DFT results

Ni6FeMn in P4/mmm, (110)-plane biaxial strain: -2.4% by PW91 → calculated band gap 0.0 eV
In2GaPSb2 in P3m1 by HSEsol → calculated band gap 0.0 eV
K2CO3 in P2_1/c by HSE06@PBE → calculated band gap 5.8 eV
TaZrN2 in R-3m, pressure: 6 GPa by DFT-LDA → calculated band gap 0.0 eV
GaSbBr6, sheet, +6% biaxial strain in its plane by HSE06@PBE → calculated band gap 3.1 eV
wurtzite CdSe, +2% [0001] uniaxial strain by DFT (PBEsol) → calculated band gap 0.5 eV [experiment: unstrained CdSe (hexagonal, P63mc): band gap = 1.74 eV]
SnMgO2 in P2_1/m, uniaxially strained by +1% along [010], zero transverse strain by DFT (PBEsol) → calculated band gap 1.8 eV
β-BiI, +2% [100] uniaxial strain by HSE06@PBE → calculated band gap 1.0 eV [experiment: BiI (C2/m): band gap = 0.12 eV (at 316 K, by angle-resolved photoemission, on a single crystal)]
alpha-Si3N4, (0001)-plane biaxial strain: -0.75% by HSE06@PBE → calculated band gap 6.2 eV [experiment: unstrained Si3N4 (P31c): optical gap = 5.6 eV (powder, diffuse reflectance edge)]
vacancy-ordered double perovskite SnK2Br6 in Fm-3m, (110)-plane biaxial strain: -1.5% by HSE06 hybrid DFT → calculated band gap 2.2 eV
GaSb, pressure: 2 GPa by HSE06 hybrid DFT → calculated band gap 1.1 eV [experiment: GaSb (F-43m) at ambient pressure: band gap = 0.67 eV]
Pb3Si5 in Pmm2, (001)-plane biaxial strain: -1% by DFT (PBE) → calculated band gap 0.0 eV